Calculations on the (100) surface of HfSnO4 (Cmmm) (10.2 Å film) with optB88-vdW yield an electron affinity (EA) of 6.7 eV.
In experiments on Sn3N4 (Fd-3m), the ionisation energy is 5.9 eV (film). With HSE06, we obtain for beta-Sn$_{3}$N$_{4}$(0001) surface (8.6 Å thick film) (remark: doubtful: the cell's symmetry or starting geometry may have kept it from a lower structure) a valence band maximum below the vacuum level of 6.4 eV.
Calculations on ZrNb3C4 (R-3m) with r2SCAN yield a calculated E$_{gap}$ of 0.0 eV.
With AM05, we obtain for ZnCdHfSnO6 (R3) (remark: doubtful: it includes the strain energy of another functional's geometry) an excess enthalpy over a mechanical mixture of R3 Zn$_{2}$HfSnO$_{6}$ and R3 Cd$_{2}$HfSnO$_{6}$ of 14.62 meV per atom.
With PBEsol, we obtain for a neutral O vacancy (site 2 of 4) in Hf4Ti2SiGeO16 (P-4m2) (24-atom cell, from the pure elements) a formation energy of 6.2 eV.
Calculations on the point defect N$_\text{C}^{0}$ in Zr$_{4}$CN$_{3}$ (R-3m) (32-atom supercell) with LDA yield a DOS within ~0.4 eV of E$_{F}$ of 0.285 states/eV per atom.
Calculations on Zn2SO (P-4m2) with PBE yield a polycrystalline shear modulus in the Voigt-Reuss-Hill approximation of 35.41 GPa, an E$_{VRH}$ of 94.25 GPa, an excess enthalpy over a mechanical mixture of F-43m ZnO and F-43m ZnS of 96.69 meV per atom, a ν$_{VRH}$ of 0.331, a longitudinal sound speed in the polycrystalline material of 5.471 km s⁻¹ and a transverse sound velocity v$_{t}$ of the polycrystalline aggregate of 2.751 km s⁻¹.
With r2SCAN, we obtain for a neutral S vacancy (site 2 of 4) in a sheet of HfZr2TaS8 (24-atom cell) a work function φ of 5.1 eV.